1. rhombohedral CuTa (space group R-3m, No. 166): PBEsol volume 15.1 Å³ per atom
2. rhombohedral AlAs5Ga2In2 (space group R3m, No. 160), (11-20) face, 4.2 Å slab: PBE surface energy 0.40 J/m²
3. orthorhombic TaW2 (space group Fmmm, No. 69), (100) face, 8.0 Å slab: PBEsol (remark: doubtful: the cells may differ in a second way, such as a distortion that only some of them made, so their differences needn't come from the stated change) mean distance to the nearest neighbour 2.589 Å, distance between the film's outermost nuclei 6.271 Å, shortest distance between two atoms 2.473 Å
4. rhombohedral AsCdGeP (space group R3m, No. 160), (11-20) face, 4.1 Å slab: PBEsol mean distance to the nearest neighbour 2.359 Å, distance between the film's outermost nuclei 3.139 Å, shortest distance between two atoms 2.247 Å
5. bct Si (space group I4/mmm): PBEsol elastic constant C44 50.89 GPa
6. Ga3AsSb2 (space group Imm2), (010) surface, 19.0 Å film: PBE electron affinity 4.22 eV
7. Ge2MoSi2W, (100)-oriented slab, thickness: approx. 8 Å, indexing: ordered cell, substitution: Sn for outermost Ge: PBE density of states within about 0.2 eV of the Fermi level 0.590 states/eV per atom
8. In3Al2P4As (space group Cm), neutral P interstitial, 30-atom cell: PBEsol calculated widest gap near the Fermi level 0.791 eV, calculated gap between filled and empty levels 0.000 eV
9. monoclinic NbO8TaY2 (space group P2, No. 3): MACE-MPA-0 (machine-learned potential) bulk modulus 138 GPa
10. monoclinic GeSiW (space group Cm, No. 8), (010) face, 4.6 Å slab: PBEsol calculated band gap 0.00 eV
11. zinc-blende CdO, (110) face, 10.8 Å slab: PBEsol calculated band gap 0.41 eV [measured: bulk CdO (phase not stated): band gap 0.84 eV (100 K, indirect, thermoreflectance)]
12. orthorhombic P2W: PBEsol lattice constant a 3.149 Å, lattice constant b 11.13 Å, lattice constant c 4.954 Å [measured: a = 3.164, c = 4.98 Å (orthorhombic Cmc2_1, powder X-ray diffraction, on the paper's own axes)]
13. cubic PdSiTi (space group F-43m, No. 216), (110) face, 4.1 Å slab: WC electron affinity 3.89 eV
14. monoclinic Ge16Sb2Si15Sn3 (space group Cm, No. 8), middle dopant–dopant configuration: PBE shortest distance between the two Sb atoms 5.475 Å
15. orthorhombic MnPd2Zn (space group Pmmm, No. 47): PBE density of states within about 0.2 eV of the Fermi level 0.308 states/eV per atom, mean Fermi velocity 6.288 10⁵ m/s, spin polarisation near the Fermi level -14.66 %, largest spin moment on one atom 3.801 μB
16. trigonal AlAsGaN (space group P3m1, No. 156): PBEsol energy of formation -0.26 eV per atom
17. AlO3Sc perovskite (space group Pnma, No. 62), point defect As_O (site 1 of 2), with 4.17% arsenic: PBE largest spin moment on one atom 0.302 μB
18. hexagonal HfN2W (space group P-6m2, No. 187): PBE volume 11.1 Å³ per atom
19. trigonal Al2BInP4 (space group P3m1, No. 156): PET-MAD-S 1.6+D3(BJ) (machine-learned potential) energy of formation -0.29 eV per atom
20. Ga6P5N (space group P31m): PBEsol density 4.429 g/cm³, mean distance to the nearest neighbour 2.184 Å, lattice constant a 6.444 Å, lattice constant c 6.122 Å, mean distance from N to its 4 nearest neighbours 1.995 Å, mean distance from P to its 4 nearest neighbours 2.351 Å
21. monoclinic HfN4Sr2Zr (space group C2/m, No. 12): PBEsol shear modulus (Hill average) 120.2 GPa, Young's modulus (Hill average) 290.6 GPa
22. tetragonal Ru2Si2Y (space group I4/mmm, No. 139), point defect Ce_Y, 1/5 substitution: r2SCAN density of states within about 0.4 eV of the Fermi level 0.648 states/eV per atom
23. CdMgZn2S2Se2 (space group P2): PET-OMat-S (machine-learned potential) energy of formation -0.85 eV per atom
24. orthorhombic PbS3Zr (space group Pnma, No. 62), (010) face, 7.4 Å slab: PBEsol (remark: doubtful: it includes the strain energy of another functional's geometry) surface energy 0.58 J/m²